Computed values

NdSe in Fm-3m, on the lattice of NdTe | HSE06 | net magnetization 1.86 Bohr magnetons per atom
Ba2Co3P4 in Ibam, no. 72 | PBE | net magnetization 0.00 Bohr magnetons per atom
Co2Cu2Al in Imm2, no. 44, under uniaxial strain of -0.5% in the [100] direction | PBEsol | net magnetization 0.54 Bohr magnetons per atom
LiCrF4 in I41/amd | PBE | net magnetization 0.50 Bohr magnetons per atom
TiSiCSn in R3m | rev-vdW-DF2 | net magnetization 0.03 Bohr magnetons per atom
CuZn3O4 in Imm2, no. 44 | PBEsol | net magnetization 0.12 Bohr magnetons per atom
ZrNbTi2O8 in C222, no. 21 | LDA | net magnetization 0.00 Bohr magnetons per atom
Fe2Ni3 in I4/mmm, no. 139 | r²SCAN | net magnetization 1.54 Bohr magnetons per atom; vs measured: Fe0.4Ni0.6 (alloy, Fm-3m): saturation moment per atom 1.5 μB (magnetisation)